Computed values

Crystal, Symmetry, System, measured, Theory, Remark, Result
ZrSnS2Se2, "P3m1, no. 156", "N_S (next to 3 Sn), substitution level 1/8", -, PBE+D3(BJ), -, cell parameter a 3.681 Å; lattice constant c 11.77 Å; mean dopant-site bond length (CN = 3) 2.178 Å; volumetric strain based on volume per atom -3.175 %
MgSnGeO5, "Amm2, no. 38", "N_O (site 6 of 6), substitution level 1/30", -, HSE, -, calculated largest energy gap near the Fermi level 3.240 eV; calculated energy separation between the highest filled and lowest empty states 3.240 eV; M_tot per cell 1 μ_B; largest on-site spin moment 0.669 μ_B
cadmium oxide (CdO), "Fm-3m, no. 225", "(001) surface plane, thickness t = 9.4 Å", "CdO (Fm-3m): mean surface energy = 0.5 J/m² (rough surface enthalpy from heat of dissolution of powder, heat of solution calorimetry)", GGA-PBEsol, -, surface energy 0.7 J/m2
Y3NbO7, Cmcm, -, -, GGA-PBE, doubtful, average electron effective mass 1.05 m₀
InAlP2, "Cm, no. 8", "(010) surface plane, thickness t = 8.0 Å", "In0.5Al0.5P (zincblende random alloy, F-43m): smallest direct gap = 2.6 eV (film, low-temperature optical absorption)", PBE+D3(BJ), -, calculated lowest direct bandgap 1.898 eV
GaAl2P3, Cc, "(010) surface, 17.5 Å film", -, GGA-PBE, -, E_vac − E_VBM 5.6 eV
Y3Si2F, P-4m2, -, -, GGA-PBE, -, electronic density of states near the Fermi level (within about 0.4 eV) 0.660 states/eV per atom
AuBe, "P213, no. 198", "(001) surface plane, thickness t = 9.3 Å", -, AM05, doubtful: it includes the strain energy of another functional's geometry, surface energy 1.3 J/m2
HfTaC2, "R-3m, no. 166", "Ta_Hf^0, supercell of 32 atoms", -, GGA-PBE, -, mean radial shift ⟨Δr⟩ of the defect's first neighbours (negative if inward) -0.040 Å; largest displacement of a host atom 0.043 Å
ZrTiO4, -, "(100) film, about 10 Å thick, with S for the outermost O", -, GGA-PBEsol, -, CBM depth below vacuum 4.8 eV
AgBP2S6, "C2, no. 5", "two-dimensional structure, 1 monolayer", -, r2SCAN+rVV10, -, CBM depth below vacuum 4.4 eV
SnGeSi3, "R3m, no. 160", "Sb_Si (site 2 of 6), substitution level 1/18", -, GGA-PBEsol, doubtful: it relaxed to a cell whose proportions differ from the given one's by over 8%, substitution energy 0.7 eV
zinc blende cadmium selenide, -, -, "CdSe (F-43m): electron mass = 0.119 m_e (film, doped, 10.5 nm, 4.2 K, cyclotron resonance)", r²SCAN, -, average electron effective mass 0.09 m₀
BaCoNiAs2, "I-4m2, no. 119", -, -, SevenNet-l3i5 (machine-learned potential), -, elastic stiffness coefficient c44 20.89 GPa
MoGeSi, "Pmn21, no. 31", "(100) surface plane, thickness t = 5.0 Å", -, LDA, -, surface energy 2.3 J/m2
rhodium (Rh), -, "slab model of the (0001) surface, ca. 11 Å thick, outermost rhodium exchanged for cobalt", -, GGA-PBE, -, vacuum work function 4.7 eV
HfZr3Al12, "Amm2, no. 38", -, -, MACE-MPA-0 (machine-learned potential), -, E_f -0.5 eV/atom
CuPt-ordered InGaSb2, "R3m, no. 160", "Hg_In, substitution level 1/7", -, GGA-PBE, -, substitution energy 0.7 eV
Bi2Te2Se, R-3m, "sheet, 1 layer", -, HSE06@PBE, -, E_vac − E_VBM 5.7 eV
InGaAl3As5, "R3m, no. 160", "Zn_Al (site 3 of 3), substitution level 1/12", -, PET-OMAD-S (machine-learned potential), -, substitution energy 0.8 eV
Pd2SiGe, "Pmc21, no. 26", "(010) surface plane, thickness t = 12.3 Å", -, GGA-PBE, -, electronic density of states near the Fermi level (within about 0.2 eV) 0.422 states/eV per atom
Mg2HgS2Se, "P3m1, no. 156", "V_Mg^0 (next to 3 S and 1 Se), supercell of 24 atoms", -, GGA-PBEsol, -, mean radial shift ⟨Δr⟩ of the defect's first neighbours (negative if inward) -0.081 Å; largest displacement of a host atom 0.375 Å
β-silicon nitride, -, "V_Si^0, supercell of 28 atoms", -, PBE+D2, "doubtful: the moment doesn't fit the electron count, so bands are partly filled on this k-mesh", M_tot per cell 3.888 μ_B; largest on-site spin moment 0.628 μ_B
GaAl3As4, "Cc, no. 9", -, -, GGA-PBEsol, -, average bond length from Ga to its 4 closest atoms 2.458 Å
magnesium antimonate (MgSb2O6), "P42/mnm, no. 136", "(100) surface plane, thickness t = 7.1 Å", -, MS2, doubtful: it includes the strain energy of another functional's geometry, surface energy 1.4 J/m2
GeBi2Te4, "R3m, no. 160", "two-dimensional structure, 1 monolayer", -, rev-vdW-DF2, -, E_f -0.1 eV/atom
MnFe2Al, "I4/mmm, no. 139", -, -, GGA-PBEsol, -, cell parameter a 3.960 Å; lattice constant c 5.587 Å
SiGe3, P3m1, -, -, GGA-PBEsol, -, ΔE_mix vs. P63/mmc Si and P63/mmc Ge 11.26 meV atom⁻¹
CdZnO2, "Cm, no. 8", -, -, MACE-MPA-0+D3(BJ) (machine-learned potential), -, E_f -1.3 eV/atom
Nb8C7N, P-3m1, -, -, GGA-PBEsol, doubtful: it includes the strain energy of another functional's geometry, enthalpy of mixing ΔH_mix from the P63/mmc end members NbN and NbC -8.022 meV atom⁻¹
InTe, Fm-3m, "(110) surface, 6.7 Å film", -, GGA-PBE, -, surface energy 0.3 J/m2
Mg5Se2Te3, "C2/m, no. 12", "(100) surface plane, thickness t = 9.2 Å", -, PBE0@PBE, -, calculated band gap 3.0 eV